Calculated properties

formula  space group  system  theory  remark  result  observed
Sn2S3Se  Cm  +0.75% biaxial strain in the (100) plane  PBE+D3(BJ)  doubtful  relative permittivity εr (electronic contribution, averaged over directions) 9.296; direction-averaged n(0) 3.049  -
rock-salt AgCl  Fm-3m  -  DFT-LDA  -  relative permittivity εr (electronic contribution, averaged over directions) 5.772; direction-averaged n(0) 2.402; Δn (ne − no) 0.000  electronic permittivity 3.97 (low temperature), refractive index 2.071 (chlorargyrite, at 589 nm)
monoclinic Br2NbSe2  C2/m, no. 12  ε_biax = +2.4% in the (001) plane  r2SCAN+D3(BJ)-ATM  doubtful  relative permittivity εr (electronic contribution, averaged over directions) 6.483; direction-averaged n(0) 2.546  -
layered hexagonal AlN  -  -  DFT (PBE)  -  relative permittivity εr (electronic contribution, averaged over directions) 4.617; direction-averaged n(0) 2.149; Δn (ne − no) 0.106  AlN (P63mc): electronic permittivity 4.6, refractive index 2.19 (at 589 nm)
chalcopyrite AlCuSe2  I-42d, no. 122  ε_biax = -1.5% in the (001) plane  DFT (PBEsol)  doubtful  relative permittivity εr (electronic contribution, averaged over directions) 8.315; direction-averaged n(0) 2.884  unstrained AlCuSe2 (chalcopyrite, I-42d): electronic permittivity 6.3 (from refractive index squared), refractive index 2.6
AgCl6Cs2In double perovskite  Fm-3m, no. 225  at 0.5 GPa  DFT (PBE)  doubtful  relative permittivity εr (electronic contribution, averaged over directions) 3.699; direction-averaged n(0) 1.923  -
trigonal AlIn2P3  P3m1, no. 156  -  DFT (PBE)  doubtful  relative permittivity εr (electronic contribution, averaged over directions) 10.06; direction-averaged n(0) 3.172  -
rhombohedral CaF6Sn  R-3, no. 148  -  DFT (PBE)  -  relative permittivity εr (electronic contribution, averaged over directions) 1.934; direction-averaged n(0) 1.391; Δn (ne − no) 0.003  -
CsI  Fm-3m  -  PBE+D3(BJ)  -  relative permittivity εr (electronic contribution, averaged over directions) 2.845; direction-averaged n(0) 1.687; Δn (ne − no) 0.000  CsI (Pm-3m): electronic permittivity 3.07, refractive index 1.79 (emission peak 550 nm)
NaMgP  P63mc  +2.25% biaxial strain in the (0001) plane  DFT-LDA  doubtful  relative permittivity εr (electronic contribution, averaged over directions) 7.649; direction-averaged n(0) 2.766  -
rhombohedral AgS2Sb  R3m, no. 160  -  DFT (PBE)  doubtful  relative permittivity εr (electronic contribution, averaged over directions) 13.36; direction-averaged n(0) 3.655  -
zinc-blende ZnSe  F-43m  +1% biaxial strain in the (001) plane  DFT (PBEsol)  doubtful  relative permittivity εr (electronic contribution, averaged over directions) 7.511; direction-averaged n(0) 2.741  unstrained ZnSe (F-43m): electronic permittivity 5.9, refractive index 2.4 (mean value)